Computed values

At the r2SCAN meta-GGA level, a (11-26)-oriented TlBa2NbO6 surface (R-3, no. 148) shows a γ_surf of 1.1 J m-2.
According to r2SCAN meta-GGA, a (1 0 2)-oriented MgGa2GeN4 surface (I-42m, no. 121) has an ionization energy of 5.3 eV.
According to HSE06 hybrid DFT, BN (P63/mmc) has a calculated direct band gap of 6.08 eV. Experimentally, BN (hexagonal (h-BN), P63/mmc) has a smallest direct gap of 6.4 eV (film, 300 K, photocurrent spectroscopy).
At the r2SCAN meta-GGA level, the (01-13) surface of LaAgHf2N4 (P-3m1) shows a γ_surf of 1.1 J m-2.
According to r2SCAN+rVV10, 2H-MoSe2 (P63/mmc) has a D_calc of 6.81 g cm⁻³, a ΔE vs. competing phases of -236 meV/atom and an E_coh of 4.56 eV/atom. Measurements on MoSe2 (P63/mmc) find a density of 6.98 g/cm³ (2H) and a cohesive energy of 4.55 eV per atom (heats of formation).
At the strained cells' stresses (r2SCAN) level, Cd2Si2AsP3 (C2, no. 5) shows an AMSET input longitudinal modulus of 133 GPa.
According to HSE06 hybrid DFT, Ga3AlN4 (I-42m) has a heat of formation of -0.8 eV/atom.
At the r2SCAN+rVV10 level, nitrosyl hexafluorophosphate ((NO)(PF6)) (P212121, no. 19) shows a bulk modulus of 23 GPa.
According to r2SCAN with the gap of HSE06, with independent particles, Cd3Ga2Si2As2P2S4 (Pc, no. 7) has an imaginary refractive index k of the film at 633 nm of 0.00 and an optical constant n of the film at a wavelength of 633 nm of 2.88.
According to r2SCAN+D4, TiTa2B3 (Cmcm, no. 63) has a D_calc of 11.21 g cm⁻³, a ΔE vs. competing phases of -7 meV/atom and a N(E_F) of 0.27 per eV per atom.
At the r2SCAN meta-GGA level, Ni3CuP8 (C2/m) (spin-orbit: if heavy) shows a 300 K resistivity of 8-nm-wide square nanowires from r2SCAN, corrected for spin-orbit interaction where applicable of 39.3 μΩ·cm.
At the r2SCAN+rVV10 level, a (5 1 -2)-oriented AgCdInS3 surface (Cm, no. 8) shows a γ_surf of 0.6 J m-2.